{"formula": "SnBaO₃", "sg": "R3̄, No. 148", "case": "at 15 GPa", "xc": "BLYP+D3", "mean atomic volume [Å^3/atom]": 15, "experimental value": "SnBaO3 (Pm-3m) at ambient pressure: volume = 13.87 Å³/atom (diffraction)"}
{"formula": "Bi₂Ti₂Sr₂OF₂", "sg": "I4/mmm, No. 139", "xc": "SevenNet-0 (machine-learned potential)", "mean atomic volume [Å^3/atom]": 21}
{"formula": "AgGdOSe", "sg": "P4/nmm, No. 129", "xc": "DFT (PBEsol)", "mean atomic volume [Å^3/atom]": 18}
{"formula": "Sc3GaSe3S3", "sg": "R3", "xc": "HSE06 hybrid DFT", "mean atomic volume [Å^3/atom]": 22}